With r²SCAN, we obtain for IrFeMg(100) (space group Imma, #74) a surface energy of 1.81 J/m².
Calculations on Co3Ge2 (space group R-3m) with r²SCAN yield a magnetic moment of 0.00 μB per atom.
With r2SCAN+rVV10, we obtain for Al₈In₃FeSb₁₂(111̄) (space group P1, #1) a surface energy of 0.78 J/m².
Calculations on YSiSe3 (space group P21/c) with r2SCAN+rVV10 yield a density of 4.89 g/cm³, an energy above competing phases of 5 meV/atom and a cohesive energy of 4.77 eV/atom.
Measurements on Mn5SiB2 (I4/mcm) find a saturation moment per atom of 0.7662 μB (polycrystal, 5 K, SQUID magnetometry). Calculations on Mn₅SiB₂ (space group I4/mcm, #140) with r²SCAN yield a largest atomic moment of 2.39 μB, a magnetisation of 1.39 T, a size of the spin polarisation at Fermi level of 45 % and a lead of parallel spins over the best other order of 56 meV per magnetic atom.
Calculations on TeS₄O₁₄ (space group P2₁/c, #14) with r²SCAN yield a density of 2.99 g/cm³, an energy above competing phases of -14 meV/atom and a cohesive energy of 4.00 eV/atom.
With r²SCAN, we obtain for the (111) surface of YIn2Sn (space group P4/mmm) an adsorption energy of whole CO2 in r2SCAN of -0.32 eV.
In the lab, Sr2PbO4 (Pbam) shows a volume of 15.47 Å³/atom (diffraction). Calculations on Sr2PbO4 (space group Pbam) with r2SCAN+rVV10 yield a volume of 15.5 Å³ per atom.